Formula & Space group & Case & Theory & Remark & Magnetization M [μ_B/atom] & experiment \\
\hline
C1 Fe1 V1 & P3m1 & +1.6% axial strain along [0001] at fixed cross-section & DFT-r2SCAN & - & 0.64 & - \\
Pt1 Re1 S6 Sn1 & P3m1 & - & r2SCAN+rVV10 & - & 0.26 & - \\
Nb1 V1 & Pm3̄m & same cell size and shape as NbW & WC & - & 0.00 & - \\
Gd1 Ir1 O6 Sr2 & R3̄ & - & PBE+U & - & 0.50 & - \\
BaSrMn2O5 & Pmc21 & spins ferromagnetic & DFT-PBE & - & 0.89 & - \\
kutnahorite (CaMnC₂O₆) & - & - & DFT-PBEsol & - & 0.50 & - \\
Fe2 Mn1 Ni9 & Cmmm & +3% isotropic strain within the (100) plane & LAK & - & 1.39 & - \\
Cd1 Mn3 Te4 & P3̄m1 & ferromagnetically ordered & DFT-PBE & - & 1.61 & - \\
F2 Fe1 O2 Sb1 & C2/c & under 4 GPa & DFT (LDA) & - & 0.00 & - \\
protactinium(IV) bromide (PaBr₄) & I4₁/amd & - & DFT (LDA) & - & 0.20 & - \\
ordered Sr₀.₅Ca₀.₅RuO₃ & I4̄2m & - & DFT-PBEsol & - & 0.31 & - \\
Bi2Mn2Ga2O9 & Pbam & - & DFT-r2SCAN & - & 0.00 & - \\
Mn3Ni3SbP2 & P-6 & on the lattice of Mn3Ni3AsP2 & DFT-PBE & - & 0.74 & - \\
Cu1 Mg1 O2 & Pmn2₁ & - & DFT-PBE & - & 0.00 & - \\
Co1 Ir1 & P6₃/mmc & - & rSCAN & not the ground state & 1.33 & - \\
BaCoOSe & Cmcm & - & DFT-PBEsol & - & 0.72 & - \\
tetragonal perovskite monostrontium ruthenate & I4/mcm & +2% uniaxial deformation along [110] & DFT-PBE & - & 0.37 & unstrained SrRuO3 (orthorhombic perovskite, Pnma): saturation moment per atom = 0.32 μB (single crystal, magnetization) \\
Co1 Ir3 Ni2 Si3 & P3m1 & - & DFT-PBEsol & - & 0.13 & - \\
Br1 Mn2 Sb1 & R3m & same cell size and shape as Mn₂AsBr & rev-vdW-DF2 & - & 0.01 & - \\
CrBr2 & C2/m & at 1.5 GPa & PBEsol0 & not the ground state & 1.33 & - \\
Ni3 Pd1 & Cmmm & - & DFT-PBEsol & - & 0.58 & Ni0.75Pd0.25 (alloy, Fm-3m): saturation moment per atom = 0.59 μB \\
Au2 Ga1 Gd2 P1 & P6̄m2 & under 8 GPa & DFT-r2SCAN & - & 2.41 & - \\
Co3 Mn1 O7 Si1 & P6₃ & - & DFT-r2SCAN & - & 0.00 & - \\
K3Fe2ZnF9 & P4/mmm & - & PBE+U & - & 0.00 & - \\
TiCl3 & - & sheet & r2SCAN+rVV10 & - & 0.25 & - \\
Na2Mn6AgO12 & P-3 & - & PBE+U & - & 1.00 & - \\
Li3Fe3PdO8 & R-3m & +1.6% biaxial strain in the (0001) plane, other dimensions held & DFT-r2SCAN & - & 1.00 & - \\
Bi1 Co1 Pb1 Pd1 & Amm2 & - & DFT-PBE & - & 0.00 & - \\
LaCrGe3 & P63/mmc & +3% uniaxial strain along [11-20] & DFT-PBEsol & - & 0.27 & unstrained LaCrGe3 (hexagonal, P63/mmc): saturation moment per atom = 0.25 μB \\
L12 FeNi₃ & - & +1.5% uniaxial deformation along [001] & WC & - & 1.18 & unstrained FeNi3 (Pm-3m): saturation moment per atom = 1.183 μB (magnetic induction) \\
chromium disulfide (CrS₂) & Fd3̄m & ferromagnetically ordered & DFT (LDA) & - & 0.67 & - \\
Mn3 Sn2 V3 & Amm2 & -0.8% isotropic strain within the (001) plane & DFT (LDA) & doubtful & 0.39 & - \\